First-principles data

PSnSr in P4/nmm; RPA@r2SCAN (remark: doubtful: it includes the strain energy of another functional's geometry); enthalpy of formation: -0.84 eV atom⁻¹
HfRePtSe6 in P3m1; mBEEF (remark: doubtful: it includes the strain energy of another functional's geometry); enthalpy of formation: -0.50 eV atom⁻¹
C15 Cr2Ti, +3.38% shear strain between [001] and [110]; HSE; lowest q = 0 optical phonon frequency ν_opt (minus sign if imaginary): 240.4 cm^-1
AsBi3In4 in R3m; HSE; atomic volume: 35.8 Å³ per atom
Fe4Ag5 in I4/mmm, on the lattice of Fe4Pt5; GGA-PBEsol (remark: without LO-TO splitting); highest optical phonon frequency at Γ: 290 cm^-1
Pb2Rh in Fm-3m; GGA-PBEsol; largest normal-mode wavenumber at the simulation cell's Brillouin-zone center: 138.6 cm^-1
half-Heusler GePtTi in F-43m, -1.6% biaxial strain in the (001) plane; mBEEF; theoretical minimum direct band gap: 1.967 eV
B2C2Lu in P4/mbm; MS-B86bl; atomic volume: 9.8 Å³ per atom; vs experimental value: volume = 9.76 Å³/atom (diffraction)